Relaxed structures from a DFT study of interstitial Fe in ZnSe (F-43m)

They can include metastable forms and reference structures, such as a clean host or a free molecule. Learned potentials proposed many of the starting structures, and made any amorphous part.

A periodic cell (FeSe27Zn27, atomic moments summing to 2.1 μB), relaxed in r2SCAN:
55
Lattice="-8.4998 0 8.4998 0 8.4998 8.4998 -8.4998 8.4998 0" pbc="T T T"
Zn -2.826 0.01 2.829
Zn -5.671 2.839 2.836
Zn -2.837 5.673 2.836
Zn -5.673 8.505 2.831
Zn -8.505 11.329 2.837
Se -7.083 7.074 4.248
Se -4.25 4.245 4.252
Se -9.918 9.913 4.257
Zn -5.677 0.01 5.679
Zn -2.836 2.839 5.669
Zn -11.303 5.715 5.705
Zn -5.668 5.671 5.667
Zn -8.501 8.498 5.651
Zn -2.833 8.504 5.672
Zn -5.71 11.305 5.707
Zn -8.505 14.171 5.684
Se -7.079 4.239 7.08
Se -9.9 7.08 7.101
Se -4.245 7.072 7.083
Se -12.746 9.911 7.087
Se -7.09 9.889 7.097
Se -9.915 12.738 7.088
Zn -8.504 0.014 8.502
Zn -8.497 5.642 8.505
Zn -11.35 8.493 8.498
Zn -5.648 8.495 8.505
Zn -14.166 11.329 8.502
Zn -8.496 11.342 8.498
Zn -2.837 11.331 8.503
Zn -11.322 14.169 8.501
Zn -5.685 14.173 8.503
Se -9.923 4.241 9.925
Se -12.755 7.075 9.919
Se -7.087 7.074 9.912
Se -15.583 9.915 9.921
Se -9.896 9.881 9.902
Se -4.253 9.914 9.922
Se -12.743 12.747 9.896
Se -7.087 12.741 9.918
Se -9.913 15.585 9.914
Zn -5.692 5.701 11.318
Zn -11.282 11.285 11.277
Zn -8.505 14.171 11.323
Zn -8.492 8.489 11.352
Se -9.899 12.748 12.743
Fe -12.71 12.765 12.739
Se -9.918 7.075 12.757
Se -12.751 9.9 12.751
Se -7.084 9.912 12.751
Se -15.609 12.747 12.76
Se -12.749 15.618 12.756
Zn -8.506 11.331 14.166
Se -9.921 9.915 15.584
Se -12.759 12.75 15.608
Se -15.591 15.586 15.591

A periodic cell (FeSe27Zn27, atomic moments summing to 2.1 μB), relaxed in r2SCAN:
55
Lattice="-8.4998 0 8.4998 0 8.4998 8.4998 -8.4998 8.4998 0" pbc="T T T"
Zn -2.734 2.737 0.012
Zn -5.658 5.669 0.048
Zn -2.726 0.011 2.728
Zn -0.011 2.735 2.734
Se -4.214 4.212 4.22
Se -7.051 7.035 4.219
Se -9.879 9.872 4.234
Zn -5.633 5.63 5.635
Zn -11.169 5.657 5.639
Zn -8.456 8.454 5.643
Zn -11.309 11.314 5.646
Zn -5.651 0.048 5.65
Zn -0.049 5.668 5.657
Zn -5.66 11.164 5.652
Se -7.051 4.209 7.055
Se -4.216 7.035 7.055
Se -9.879 7.081 7.09
Se -12.698 9.88 7.067
Se -7.088 9.869 7.093
Se -9.88 12.698 7.064
Zn -14.134 11.29 8.449
Zn -11.287 14.129 8.448
Zn -8.456 5.646 8.46
Zn -5.64 8.454 8.459
Zn -11.225 8.555 8.545
Zn -8.542 11.241 8.543
Se -12.724 12.719 9.817
Se -9.88 4.224 9.885
Se -12.696 7.067 9.89
Se -7.084 7.08 9.884
Se -15.539 9.858 9.874
Se -4.229 9.873 9.885
Se -7.06 12.698 9.884
Se -9.862 15.529 9.867
Se -9.984 9.996 9.984
Zn -5.635 5.651 11.171
Zn -8.545 8.556 11.224
Zn -11.311 5.65 11.313
Zn -14.138 8.441 11.295
Zn -5.643 11.316 11.312
Zn -8.446 14.128 11.29
Zn -12.095 12.08 12.097
Se -9.888 7.069 12.699
Se -12.744 9.8 12.745
Se -7.066 9.882 12.7
Se -15.684 12.718 12.713
Se -9.815 12.723 12.73
Se -12.711 15.665 12.714
Fe -13.592 13.557 13.601
Zn -11.294 8.443 14.139
Zn -8.448 11.292 14.136
Se -9.871 9.861 15.542
Se -15.535 15.537 15.537
Se -12.712 12.718 15.689
Zn -16.956 16.961 16.955

A periodic cell (FeSe27Zn27, charge +1, atomic moments summing to 2.9 μB), relaxed in r2SCAN with forces of up to 0.11 eV/Å left:
55
Lattice="-8.4998 0 8.4998 0 8.4998 8.4998 -8.4998 8.4998 0" pbc="T T T"
Zn -2.698 2.661 0.088
Zn -5.628 5.687 0.081
Zn -0.058 2.673 2.729
Zn -5.643 2.84 2.814
Zn -8.47 5.647 2.825
Zn -5.641 8.473 2.837
Se -4.222 4.229 4.226
Se -7.055 7.051 4.233
Se -9.912 9.858 4.25
Zn -5.639 0.09 5.634
Zn -8.477 2.837 5.639
Zn -2.81 2.838 5.641
Zn -5.643 5.643 5.641
Zn -8.46 8.463 5.647
Zn -5.658 11.207 5.633
Zn -11.243 5.673 5.651
Se -7.064 4.228 7.057
Se -9.88 7.087 7.077
Se -4.229 7.054 7.052
Se -12.711 9.922 7.07
Se -7.074 9.891 7.065
Se -9.884 12.738 7.05
Zn -5.644 8.476 8.448
Zn -5.646 2.837 8.466
Zn -8.479 5.644 8.461
Zn -2.813 5.651 8.456
Zn -11.304 8.507 8.483
Zn -8.478 11.339 8.473
Zn -8.488 16.978 8.5
Se -9.882 4.222 9.906
Se -12.698 7.095 9.93
Se -7.092 7.099 9.857
Se -15.53 9.863 9.878
Se -9.896 9.923 9.886
Se -4.25 9.859 9.917
Se -12.723 12.735 9.882
Se -7.061 12.734 9.897
Se -9.887 15.534 9.891
Zn -5.666 5.683 11.196
Zn -11.309 5.647 11.324
Zn -8.491 8.513 11.294
Zn -11.318 11.334 11.305
Zn -11.283 16.978 11.281
Se -15.678 12.77 12.583
Se -9.907 7.093 12.708
Se -12.716 9.894 12.724
Se -7.074 9.921 12.709
Se -9.902 12.732 12.727
Se -12.764 15.555 12.743
Zn -8.542 5.683 14.124
Zn -11.326 8.472 14.143
Fe -14.083 13.649 14.167
Se -9.865 9.858 15.542
Se -15.518 15.556 15.534
Se -12.572 12.762 15.742

A periodic cell (FeSe27Zn27, charge +1, atomic moments summing to 2.8 μB), relaxed in r2SCAN:
55
Lattice="-8.4998 0 8.4998 0 8.4998 8.4998 -8.4998 8.4998 0" pbc="T T T"
Zn -2.724 2.732 0.039
Zn -5.676 5.673 0.102
Zn -2.711 0.056 2.713
Zn -0.035 2.732 2.725
Zn -5.652 2.838 2.837
Zn -2.835 5.654 2.837
Zn -5.664 8.483 2.847
Zn -8.494 5.661 2.856
Se -4.245 4.241 4.249
Se -7.08 7.071 4.258
Se -9.901 9.904 4.251
Zn -5.667 0.09 5.668
Zn -8.488 2.846 5.665
Zn -2.834 2.838 5.654
Zn -11.239 5.709 5.676
Zn -5.664 5.663 5.666
Zn -0.097 5.671 5.675
Zn -8.489 8.493 5.662
Zn -2.844 8.482 5.667
Zn -5.677 11.224 5.674
Se -7.081 4.245 7.084
Se -9.903 7.101 7.109
Se -4.254 7.071 7.084
Se -12.734 9.93 7.095
Se -7.099 9.899 7.103
Se -9.938 12.731 7.101
Zn -5.664 2.847 8.491
Zn -8.491 5.663 8.492
Zn -2.854 5.662 8.496
Zn -11.338 8.517 8.513
Zn -5.66 8.493 8.491
Zn -8.508 11.342 8.51
Se -9.904 4.243 9.91
Se -12.732 7.087 9.938
Se -7.107 7.103 9.905
Se -15.552 9.867 9.881
Se -9.923 9.922 9.924
Se -4.246 9.904 9.907
Se -12.757 12.746 9.93
Se -7.097 12.73 9.943
Se -9.874 15.542 9.879
Zn -5.68 5.71 11.243
Zn -8.514 8.518 11.338
Zn -11.337 11.336 11.337
Se -9.933 7.086 12.736
Se -12.743 9.896 12.748
Se -7.091 9.929 12.737
Se -15.706 12.72 12.728
Se -12.713 15.705 12.713
Se -9.924 12.743 12.76
Fe -13.756 13.734 13.778
Se -15.524 15.517 15.528
Se -9.877 9.868 15.557
Se -12.727 12.717 15.72
Zn -16.964 16.963 16.965

A periodic cell (FeSe27Zn27, charge +1, atomic moments summing to 2.9 μB), relaxed in r2SCAN:
55
Lattice="-8.4998 0 8.4998 0 8.4998 8.4998 -8.4998 8.4998 0" pbc="T T T"
Zn -2.848 2.832 0.018
Zn -2.837 5.653 2.886
Zn -8.492 11.322 2.858
Se -7.09 7.163 4.144
Se -9.937 9.906 4.247
Se -4.266 4.227 4.272
Fe -8.097 5.438 5.615
Zn -5.597 5.696 5.657
Zn -8.508 8.546 5.657
Zn -2.81 8.486 5.686
Zn -11.322 11.335 5.672
Zn -5.674 11.33 5.67
Zn -8.496 14.155 5.678
Se -9.873 7.009 7.067
Se -4.255 7.088 7.096
Se -12.704 9.858 7.077
Se -7.08 9.897 7.083
Se -9.915 12.731 7.089
Se -7.077 4.161 7.313
Zn -2.835 5.657 8.48
Zn -11.313 8.477 8.521
Zn -5.678 8.501 8.513
Zn -8.495 11.327 8.488
Zn -5.69 14.157 8.505
Zn -8.497 16.996 8.498
Zn -14.017 11.206 8.599
Zn -8.521 5.652 8.664
Se -12.718 7.034 9.909
Se -15.576 9.89 9.935
Se -9.885 9.879 9.914
Se -4.27 9.913 9.925
Se -12.719 12.747 9.944
Se -7.096 12.732 9.922
Se -9.958 15.601 9.89
Se -9.953 4.212 9.98
Se -7.073 7.088 9.961
Zn -14.023 8.575 11.247
Zn -8.527 14.197 11.232
Zn -2.86 8.508 11.333
Zn -11.335 11.271 11.283
Zn -5.681 11.332 11.342
Zn -8.496 8.495 11.378
Zn -14.171 14.153 11.357
Se -9.911 7.065 12.772
Se -12.712 9.916 12.777
Se -7.086 9.92 12.777
Se -15.582 12.731 12.761
Se -9.95 12.766 12.753
Se -12.772 15.59 12.754
Zn -5.69 8.491 14.182
Zn -8.499 11.288 14.201
Zn -11.432 14.164 14.174
Se -9.929 9.907 15.61
Se -12.772 12.727 15.605
Se -15.589 15.567 15.596

A periodic cell (FeSe27Zn27, charge +1, atomic moments summing to 2.9 μB), relaxed in r2SCAN:
55
Lattice="-8.4998 0 8.4998 0 8.4998 8.4998 -8.4998 8.4998 0" pbc="T T T"
Zn -2.85 0.018 2.844
Zn -5.652 2.82 2.847
Zn -5.694 8.481 2.794
Zn -8.427 5.751 2.865
Se -4.243 4.247 4.239
Se -9.92 9.921 4.239
Se -7.066 7.091 4.288
Zn -2.85 2.821 5.648
Zn -5.665 0.004 5.663
Zn -5.669 5.625 5.666
Zn -8.545 8.5 5.662
Zn -2.798 8.481 5.687
Zn -5.689 11.37 5.683
Se -7.094 4.239 7.089
Se -9.928 7.076 7.088
Se -4.287 7.093 7.061
Se -12.753 9.918 7.073
Se -7.066 9.868 7.063
Se -9.922 12.755 7.061
Zn -2.868 5.748 8.424
Zn -8.407 11.308 8.4
Zn -8.478 0.024 8.476
Zn -11.33 2.845 8.498
Zn -5.659 2.832 8.486
Zn -14.149 5.695 8.471
Zn -8.506 5.67 8.502
Zn -11.341 8.522 8.486
Zn -5.665 8.498 8.538
Se -9.918 4.246 9.913
Se -12.742 7.085 9.909
Se -7.092 7.076 9.923
Se -15.582 9.925 9.91
Se -4.245 9.92 9.914
Se -9.934 9.971 9.933
Se -12.71 12.725 9.932
Fe -9.935 12.695 9.943
Se -7.066 12.75 9.918
Se -9.918 15.598 9.909
Zn -8.502 2.844 11.325
Zn -11.327 5.67 11.322
Zn -5.656 5.682 11.335
Zn -8.49 8.518 11.338
Zn -11.481 11.203 11.475
Se -9.914 7.083 12.737
Se -7.077 9.915 12.75
Se -9.935 12.724 12.705
Se -15.578 12.751 12.735
Se -12.751 15.587 12.745
Se -12.831 9.828 12.827
Zn -8.476 5.692 14.142
Zn -8.49 11.329 14.156
Zn -11.342 14.183 14.153
Se -9.915 9.924 15.581
Se -12.743 12.752 15.575
Se -15.582 15.586 15.576

A periodic cell (FeSe27Zn27, charge +3, net moment 5 μB), relaxed in HSE06:
55
Lattice="-8.4998 0 8.4998 0 8.4998 8.4998 -8.4998 8.4998 0" pbc="T T T"
Zn -2.731 2.735 0.128
Zn -0.152 0.158 0.151
Zn -5.684 5.687 0.214
Zn -2.704 0.158 2.706
Zn -0.133 2.729 2.727
Zn -5.676 2.873 2.875
Zn -8.481 5.677 2.877
Zn -2.876 5.673 2.877
Zn -5.681 8.478 2.881
Se -4.267 4.258 4.272
Se -7.087 7.077 4.274
Se -9.919 9.921 4.311
Zn -5.679 0.218 5.678
Zn -8.486 2.875 5.682
Zn -2.874 2.872 5.681
Zn -11.144 5.689 5.674
Zn -5.679 5.672 5.682
Zn -0.213 5.687 5.683
Zn -8.479 8.479 5.681
Zn -2.879 8.48 5.682
Zn -5.681 11.149 5.678
Se -7.09 4.259 7.093
Se -9.908 7.115 7.127
Se -4.269 7.078 7.09
Se -12.734 9.94 7.127
Se -7.116 9.905 7.12
Se -9.943 12.731 7.119
Zn -5.682 2.873 8.486
Zn -8.483 5.673 8.484
Zn -2.874 5.678 8.483
Zn -11.332 8.526 8.529
Zn -5.677 8.481 8.48
Zn -8.52 11.336 8.522
Se -9.93 4.299 9.931
Se -7.125 7.116 9.909
Se -15.55 9.921 9.94
Se -9.929 9.932 9.929
Se -4.305 9.923 9.922
Se -12.74 12.732 9.913
Se -7.115 12.73 9.948
Se -9.927 15.545 9.931
Se -12.734 7.114 9.951
Zn -5.676 5.689 11.145
Zn -8.529 8.528 11.329
Zn -11.338 11.335 11.337
Se -9.948 7.116 12.734
Se -12.74 9.904 12.742
Se -7.126 9.942 12.734
Se -9.912 12.731 12.741
Se -15.564 12.781 12.794
Se -12.793 15.553 12.797
Fe -14.177 14.167 14.182
Se -9.937 9.923 15.552
Se -12.79 12.781 15.567
Se -15.562 15.555 15.566

A periodic cell (FeSe27Zn27, charge +2, net moment 4 μB), relaxed in HSE06:
55
Lattice="-8.4998 0 8.4998 0 8.4998 8.4998 -8.4998 8.4998 0" pbc="T T T"
Zn -2.784 2.799 0.024
Zn -8.47 8.487 0.019
Zn -5.483 2.803 2.844
Zn -2.782 5.613 2.837
Zn -8.478 5.787 2.839
Zn -11.284 8.483 2.837
Zn -5.662 8.483 2.835
Zn -8.471 11.295 2.838
Se -9.887 9.88 4.25
Se -4.201 4.231 4.282
Se -7.04 7.059 4.279
Zn -8.47 14.11 5.647
Zn -5.632 5.644 5.682
Zn -14.055 8.383 5.748
Zn -8.477 8.488 5.653
Zn -2.816 8.463 5.675
Zn -11.283 11.296 5.655
Zn -5.665 11.299 5.653
Zn -8.476 2.802 5.81
Zn -11.408 5.736 5.771
Se -7.043 4.231 7.1
Se -9.858 7.041 7.093
Se -4.225 7.052 7.086
Se -12.726 9.904 7.088
Se -7.043 9.859 7.078
Se -9.91 12.736 7.075
Zn -14.034 5.736 8.397
Zn -11.393 8.381 8.417
Zn -8.481 11.302 8.362
Zn -8.477 5.611 8.53
Zn -5.636 8.46 8.5
Zn -14.168 11.296 8.517
Zn -11.323 14.146 8.493
Se -9.884 4.2 9.93
Se -7.048 7.035 9.907
Se -15.559 9.878 9.924
Se -9.905 9.867 9.914
Se -4.206 9.858 9.907
Se -12.75 12.731 9.896
Se -7.04 12.716 9.918
Se -9.908 15.558 9.894
Se -12.718 7.042 9.951
Zn -8.478 8.335 11.343
Zn -11.47 11.309 11.337
Fe -8.472 11.318 11.323
Zn -14.17 14.115 11.336
Se -15.56 12.702 12.748
Se -12.727 15.54 12.72
Se -9.906 7.029 12.776
Se -12.743 9.86 12.77
Se -7.047 9.87 12.764
Se -9.903 12.713 12.757
Se -9.906 9.858 15.601
Se -12.721 12.677 15.586
Se -15.584 15.543 15.581

A periodic cell (FeSe27Zn27, charge +1, net moment 3 μB), relaxed in HSE06 with forces of up to 0.12 eV/Å left:
55
Lattice="-8.4998 0 8.4998 0 8.4998 8.4998 -8.4998 8.4998 0" pbc="T T T"
Zn -0.002 0.003 0.003
Zn -2.824 2.822 0.013
Zn -5.686 5.687 0.017
Zn -2.823 0.011 2.824
Zn -5.668 2.844 2.842
Zn -0.01 2.822 2.825
Zn -2.842 5.668 2.843
Se -7.08 7.069 4.24
Se -4.251 4.245 4.255
Se -9.924 9.919 4.251
Zn -8.494 8.503 5.623
Zn -5.69 0.016 5.69
Zn -2.84 2.843 5.668
Zn -5.667 5.665 5.664
Zn -0.013 5.684 5.685
Zn -11.281 5.772 5.768
Zn -5.756 11.287 5.756
Se -7.079 4.232 7.077
Se -9.859 7.11 7.121
Se -4.238 7.068 7.078
Se -12.757 9.922 7.088
Se -7.106 9.865 7.114
Se -9.926 12.752 7.088
Zn -8.498 5.619 8.504
Zn -11.374 8.481 8.483
Zn -5.619 8.5 8.498
Zn -14.179 11.329 8.515
Zn -8.48 11.372 8.48
Zn -11.329 14.176 8.515
Se -9.829 9.82 9.834
Se -9.926 4.24 9.93
Se -12.758 7.081 9.932
Se -7.111 7.108 9.868
Se -15.59 9.913 9.921
Se -4.249 9.92 9.929
Se -7.087 12.752 9.93
Se -9.92 15.586 9.919
Se -12.734 12.725 9.972
Zn -11.192 11.186 11.185
Zn -5.754 5.757 11.282
Zn -14.178 8.516 11.332
Zn -8.521 14.177 11.328
Zn -8.479 8.478 11.377
Se -12.733 9.964 12.736
Se -15.579 12.748 12.75
Fe -12.695 12.736 12.726
Se -9.975 12.728 12.737
Se -9.929 7.079 12.762
Se -7.087 9.923 12.76
Se -12.753 15.579 12.755
Zn -11.332 8.516 14.177
Zn -8.521 11.329 14.178
Se -9.92 9.911 15.594
Se -12.748 12.749 15.586
Se -15.587 15.579 15.59

A periodic cell (FeSe27Zn27, net moment 2 μB), relaxed in HSE06:
55
Lattice="-8.4998 0 8.4998 0 8.4998 8.4998 -8.4998 8.4998 0" pbc="T T T"
Zn -0.016 0.028 0.014
Zn -2.779 2.783 0.034
Zn -5.701 5.701 0.056
Zn -2.771 0.031 2.774
Zn -5.66 2.835 2.835
Zn -0.03 2.783 2.78
Zn -8.478 5.661 2.834
Zn -2.834 5.665 2.835
Zn -5.66 8.484 2.837
Se -4.247 4.243 4.25
Se -7.077 7.074 4.252
Se -9.907 9.903 4.259
Zn -5.688 0.065 5.69
Zn -8.486 2.842 5.659
Zn -2.833 2.834 5.661
Zn -5.664 5.664 5.666
Zn -0.058 5.699 5.701
Zn -8.495 8.486 5.677
Zn -2.837 8.486 5.661
Se -7.08 4.244 7.083
Se -9.924 7.051 7.062
Se -4.248 7.074 7.081
Se -12.734 9.921 7.097
Se -7.065 9.905 7.07
Se -9.922 12.73 7.094
Zn -5.658 2.841 8.486
Zn -8.489 5.681 8.496
Zn -2.833 5.661 8.48
Zn -11.319 8.487 8.488
Zn -5.676 8.485 8.499
Zn -8.487 11.321 8.489
Se -9.909 4.252 9.914
Se -7.054 7.048 9.935
Se -12.738 7.088 9.926
Se -15.561 9.908 9.914
Se -9.901 9.895 9.905
Se -4.255 9.902 9.912
Se -12.714 12.72 9.879
Se -7.089 12.732 9.925
Se -9.904 15.557 9.907
Zn -8.485 8.486 11.321
Zn -11.329 11.329 11.331
Zn -14.096 14.112 11.31
Se -9.924 7.088 12.741
Se -12.726 9.872 12.726
Se -7.093 9.921 12.738
Se -9.877 12.723 12.718
Se -12.748 15.716 12.75
Se -15.723 12.75 12.756
Fe -13.749 13.71 13.77
Zn -14.127 11.276 14.124
Zn -11.298 14.122 14.102
Se -9.913 9.91 15.563
Se -15.601 15.608 15.602
Se -12.752 12.749 15.731

A periodic cell (FeSe27Zn27, charge +4), relaxed in HSE06 with forces of up to 0.17 eV/Å left:
55
Lattice="-8.4998 0 8.4998 0 8.4998 8.4998 -8.4998 8.4998 0" pbc="T T T"
Zn -0.18 0.18 0.18
Zn -2.63 2.622 0.227
Zn -5.68 5.694 0.263
Zn -0.222 2.627 2.641
Zn -2.671 0.179 2.676
Zn -5.68 2.882 2.882
Zn -8.468 5.663 2.89
Zn -2.894 5.665 2.893
Zn -5.674 8.462 2.902
Se -4.267 4.245 4.276
Se -7.079 7.062 4.279
Se -9.921 9.906 4.333
Zn -5.685 0.284 5.682
Zn -8.477 2.887 5.672
Zn -2.881 2.878 5.689
Zn -11.098 5.698 5.681
Zn -5.675 5.657 5.681
Zn -0.269 5.694 5.677
Zn -8.455 8.459 5.689
Zn -2.901 8.464 5.675
Zn -5.682 11.124 5.678
Se -7.084 4.247 7.09
Se -9.894 7.124 7.143
Se -4.27 7.063 7.085
Se -12.723 9.943 7.141
Se -7.116 9.901 7.124
Se -9.942 12.722 7.124
Zn -5.672 2.884 8.482
Zn -8.464 5.667 8.466
Zn -2.885 5.663 8.474
Zn -11.323 8.526 8.539
Zn -5.679 8.462 8.458
Zn -8.518 11.328 8.523
Se -9.927 4.31 9.931
Se -7.139 7.129 9.894
Se -15.53 9.909 9.938
Se -9.928 9.935 9.928
Se -4.322 9.909 9.926
Se -12.736 12.728 9.92
Se -7.118 12.722 9.948
Se -9.923 15.517 9.931
Se -12.721 7.122 9.965
Zn -5.684 5.699 11.095
Zn -8.539 8.53 11.321
Zn -11.335 11.33 11.337
Se -9.965 7.125 12.719
Se -12.738 9.905 12.74
Se -7.137 9.948 12.72
Se -9.916 12.728 12.738
Se -15.453 12.915 12.907
Se -12.852 15.506 12.855
Fe -14.194 14.279 14.168
Se -12.922 12.932 15.435
Se -9.932 9.912 15.53
Se -15.511 15.504 15.51

A periodic cell (FeSe27Zn27, charge -2, net moment 2 μB), relaxed in HSE06:
55
Lattice="-8.4998 0 8.4998 0 8.4998 8.4998 -8.4998 8.4998 0" pbc="T T T"
Zn -5.684 5.719 0.072
Zn -8.411 5.661 2.765
Se -4.209 4.21 4.209
Se -7.039 7.058 4.217
Se -9.882 9.871 4.234
Zn -5.631 5.638 5.633
Zn -5.669 0.09 5.663
Zn -0.073 5.723 5.675
Zn -8.5 8.415 5.662
Zn -5.703 11.181 5.683
Zn -11.3 11.306 5.654
Se -9.924 6.954 6.989
Se -4.215 7.061 7.045
Se -7.047 4.215 7.052
Se -7.103 9.814 7.103
Se -12.687 9.875 7.084
Se -9.866 12.704 7.061
Zn -2.772 5.654 8.416
Zn -14.104 11.324 8.448
Zn -8.492 0.029 8.484
Zn -11.297 2.806 8.491
Zn -8.455 5.671 8.471
Zn -5.663 8.418 8.504
Zn -11.179 8.479 8.471
Zn -8.541 11.221 8.533
Se -12.56 12.627 9.71
Se -9.881 4.22 9.895
Se -6.973 6.953 9.942
Se -12.696 7.107 9.895
Se -15.54 9.915 9.893
Se -4.227 9.874 9.882
Se -7.067 12.701 9.865
Se -9.886 15.571 9.885
Se -9.954 9.915 9.954
Zn -8.471 8.478 11.174
Zn -11.3 5.668 11.299
Zn -14.123 8.477 11.303
Zn -16.983 11.3 11.312
Zn -5.654 11.307 11.295
Zn -13.915 13.961 11.273
Zn -11.317 16.987 11.315
Zn -12.17 12.158 12.188
Se -9.698 12.645 12.569
Se -9.898 7.111 12.694
Se -12.756 9.782 12.748
Se -7.083 9.878 12.683
Se -15.788 12.853 12.709
Se -12.777 15.735 12.775
Fe -13.628 13.408 13.669
Zn -11.252 13.977 13.928
Zn -11.311 8.482 14.12
Zn -8.444 11.326 14.103
Se -9.894 9.921 15.535
Se -15.58 15.603 15.578
Se -12.71 12.846 15.805

A periodic cell (FeSe27Zn27, charge -1, net moment 1 μB), relaxed in HSE06 with forces of up to 0.14 eV/Å left:
55
Lattice="-8.4998 0 8.4998 0 8.4998 8.4998 -8.4998 8.4998 0" pbc="T T T"
Se -4.206 4.215 4.21
Se -7.045 7.037 4.211
Se -9.884 9.867 4.224
Zn -5.648 0.057 5.647
Zn -5.631 5.632 5.634
Zn -8.471 8.435 5.637
Zn -11.299 11.311 5.646
Zn -5.734 11.178 5.718
Se -4.209 7.04 7.05
Se -7.05 4.212 7.055
Se -9.884 7.048 7.051
Se -7.117 9.824 7.117
Se -12.689 9.881 7.074
Se -9.862 12.701 7.055
Zn -11.274 14.131 8.438
Zn -14.143 5.687 8.53
Zn -8.455 5.657 8.468
Zn -5.636 8.439 8.475
Zn -11.197 8.535 8.523
Zn -14.116 11.309 8.455
Zn -8.553 11.229 8.55
Se -12.645 12.676 9.792
Se -9.878 4.217 9.886
Se -7.036 7.046 9.9
Se -12.692 7.09 9.889
Se -15.537 9.875 9.874
Se -4.218 9.872 9.885
Se -7.054 12.701 9.861
Se -9.88 15.549 9.881
Se -9.997 9.993 10
Zn -8.519 8.534 11.196
Zn -14.054 14.087 11.199
Zn -11.298 5.661 11.299
Zn -14.127 8.458 11.299
Zn -16.989 11.257 11.264
Zn -5.645 11.314 11.298
Zn -8.437 14.132 11.272
Zn -11.297 16.968 11.294
Zn -12.172 12.109 12.179
Se -15.722 12.841 12.618
Se -9.89 7.094 12.695
Se -7.071 9.883 12.69
Se -9.79 12.69 12.656
Se -12.783 9.791 12.778
Se -12.753 15.627 12.758
Fe -13.66 13.392 13.673
Zn -8.534 5.688 14.142
Zn -11.303 8.463 14.127
Zn -8.454 11.312 14.117
Zn -11.19 14.104 14.065
Se -9.873 9.88 15.538
Se -15.545 15.563 15.545
Se -12.61 12.848 15.723
Zn -11.259 11.266 16.989
Zn -16.968 16.976 16.964

A periodic cell (FeSe27Zn27, charge -1, net moment 3 μB), relaxed in HSE06 with forces of up to 0.10 eV/Å left:
55
Lattice="-8.4998 0 8.4998 0 8.4998 8.4998 -8.4998 8.4998 0" pbc="T T T"
Zn -5.678 5.687 0.09
Zn -2.758 0.013 2.759
Zn -0.005 2.768 2.764
Se -4.211 4.218 4.215
Se -7.052 7.044 4.222
Se -9.88 9.876 4.238
Zn -5.635 5.634 5.637
Zn -11.307 11.312 5.649
Zn -5.66 0.092 5.66
Zn -0.094 5.681 5.673
Zn -8.467 8.449 5.664
Se -9.904 7.014 7.036
Se -7.052 4.211 7.054
Se -4.219 7.046 7.053
Se -12.689 9.882 7.082
Se -7.052 9.865 7.061
Se -9.887 12.699 7.077
Zn -14.121 11.306 8.448
Zn -11.294 14.141 8.444
Zn -11.265 2.771 8.499
Zn -8.449 5.665 8.464
Zn -5.662 8.443 8.475
Zn -11.194 8.52 8.507
Zn -8.508 11.227 8.508
Se -12.624 12.645 9.762
Se -9.882 4.229 9.883
Se -7.012 7 9.926
Se -12.693 7.085 9.886
Se -15.541 9.879 9.881
Se -4.234 9.878 9.882
Se -9.937 9.954 9.946
Se -7.074 12.7 9.89
Se -9.872 15.55 9.873
Zn -8.498 8.513 11.193
Zn -14.012 14.019 11.222
Zn -11.306 5.661 11.305
Zn -14.142 8.443 11.299
Zn -5.646 11.315 11.308
Zn -8.447 14.141 11.294
Zn -12.206 12.186 12.201
Se -9.774 12.666 12.642
Se -9.885 7.086 12.693
Se -12.704 9.762 12.696
Se -7.08 9.886 12.692
Se -15.763 12.718 12.784
Se -12.731 15.747 12.751
Fe -13.65 13.614 13.658
Zn -11.21 14.049 14.039
Zn -11.305 8.449 14.135
Zn -14.089 11.184 14.076
Zn -8.452 11.311 14.119
Se -9.883 9.881 15.537
Se -15.545 15.549 15.542
Se -12.777 12.733 15.761
Zn -16.966 16.987 16.96

A periodic cell (FeSe27Zn27, charge +4, net moment 4 μB), relaxed in HSE06:
55
Lattice="-8.4998 0 8.4998 0 8.4998 8.4998 -8.4998 8.4998 0" pbc="T T T"
Zn -2.733 2.739 0.127
Zn -0.154 0.158 0.154
Zn -5.689 5.685 0.209
Zn -2.705 0.158 2.707
Zn -0.131 2.734 2.73
Zn -5.68 2.875 2.873
Zn -8.488 5.682 2.871
Zn -2.875 5.681 2.876
Zn -5.684 8.492 2.873
Se -4.267 4.252 4.273
Se -7.09 7.074 4.271
Se -9.923 9.924 4.305
Zn -5.679 0.209 5.679
Zn -8.486 2.874 5.677
Zn -2.87 2.873 5.685
Zn -11.149 5.684 5.668
Zn -5.678 5.684 5.681
Zn -0.209 5.683 5.688
Zn -8.486 8.493 5.677
Zn -2.871 8.493 5.685
Zn -5.68 11.156 5.678
Se -7.088 4.252 7.092
Se -9.907 7.107 7.123
Se -4.266 7.074 7.093
Se -12.736 9.936 7.124
Se -7.119 9.897 7.123
Se -9.947 12.728 7.122
Zn -5.678 2.872 8.489
Zn -8.484 5.681 8.485
Zn -2.868 5.681 8.492
Zn -11.334 8.532 8.526
Zn -5.673 8.494 8.488
Zn -8.525 11.343 8.526
Se -9.929 4.293 9.93
Se -7.12 7.109 9.908
Se -15.556 9.923 9.937
Se -9.929 9.915 9.929
Se -4.301 9.926 9.926
Se -12.737 12.726 9.909
Se -9.927 15.55 9.932
Se -12.737 7.107 9.953
Se -7.119 12.727 9.951
Zn -5.671 5.683 11.149
Zn -8.526 8.533 11.332
Zn -11.334 11.343 11.333
Se -9.951 7.109 12.738
Se -12.736 9.896 12.739
Se -7.122 9.937 12.735
Se -9.908 12.726 12.739
Se -15.566 12.777 12.793
Se -12.792 15.553 12.793
Fe -14.178 14.171 14.181
Se -9.934 9.926 15.557
Se -12.79 12.776 15.569
Se -15.565 15.553 15.567
